Simulation summary

Cu2RhCo4Ni [P4/mmm]
functional: rVV10
net moment: 1.0 μB/atom

cubic neptunium selenide Np3Se4 [No. 220]
functional: PBEsol
net moment: 1.9 μB/atom

orthorhombic Fe-Pt compound FePt5 [No. 65], alternating spin-up and spin-down (110) planes
functional: r2SCAN
net moment: 0.0 μB/atom

cubic Np-Mn compound NpMn2 [No. 227]
functional: r²SCAN+SOC
net moment: 1.1 μB/atom
observed: NpMn2 (Laves phase, Fd-3m): saturation moment per atom 0.133 μB (polycrystal, 5 K, extrapolated to saturation)

tetragonal Cl5MoNa2O [No. 107]
functional: LAK
net moment: 0.1 μB/atom

cubic Co-V compound CoV [No. 221], under uniaxial strain of -0.5% in the [110] direction
functional: PBEsol+SOC
net moment: 0.9 μB/atom

Sr2MnReO6 [Fm-3m]
functional: PBEsol
remark: doubtful
net moment: 0.1 μB/atom
observed: Sr2MnReO6 (double perovskite, P21/c): saturation moment per atom 0.28 μB (4.2 K, at 5 T)

cubic potassium actinium osmium selenide KAc2OsSe6 [No. 225]
functional: r2SCAN
net moment: 0.3 μB/atom

Ti3Cu2In3 [P-62m]
functional: r2SCAN
net moment: 0.1 μB/atom

monoclinic Fe-Li-Cu-Ag compound Fe2Li6CuAg [No. 8], at the lattice parameters of Fe2Pd6CuAg
functional: r2SCAN
net moment: 0.5 μB/atom

tetragonal rubidium trichloromanganate (RbMnCl3) [No. 127], UUD spin structure
functional: N12
net moment: 0.3 μB/atom

cubic Zr-Nb-Mn compound ZrNbMn4 [No. 216], up-up-down-down magnetic structure
functional: r2SCAN
net moment: 0.0 μB/atom

cubic cesium potassium nickel fluoride Cs2KNiF6 [No. 225]
functional: r2SCAN
net moment: 0.1 μB/atom

cubic cesium potassium vanadium chloride Cs2KVCl6 [No. 225]
functional: PBEsol
net moment: 0.2 μB/atom

trigonal uranium copper phosphide UCu2P2 [No. 164]
functional: PBEsol
remark: doubtful
net moment: 0.4 μB/atom

tetragonal BaCaFeO6Sr [No. 119]
functional: HSE06
net moment: 0.4 μB/atom

orthorhombic GeMn4Si3Sr2 [No. 38], at a pressure of 8 GPa
functional: HSEsol
net moment: 1.3 μB/atom

Rb2TlTb3S6 [C2/m], at 1 GPa
functional: HISS
net moment: 1.5 μB/atom

trigonal CrO6RbTe [No. 149], at a pressure of 15 GPa
functional: HSE06
net moment: 0.1 μB/atom

PuSi [Pnma]
functional: PBEsol
net moment: 2.9 μB/atom
observed: saturation moment per atom 0.165 μB (saturation magnetisation)

VIn3O6 [R3], spins alternating (0001) planes
functional: HSE06
net moment: 0.0 μB/atom

rhombohedral Ru-Pt-Ag-Cu compound RuPt2AgCu4 [No. 166], (11-20) biaxial strain, ε = +1.5%
functional: TM
net moment: 0.3 μB/atom

monoclinic Nb-Co compound Nb2Co7 [No. 12], at a pressure of 15 GPa
functional: r2SCAN
remark: doubtful
net moment: 1.0 μB/atom

LuNi2TaO6 [R3]
functional: CAM-B3LYP
net moment: 0.0 μB/atom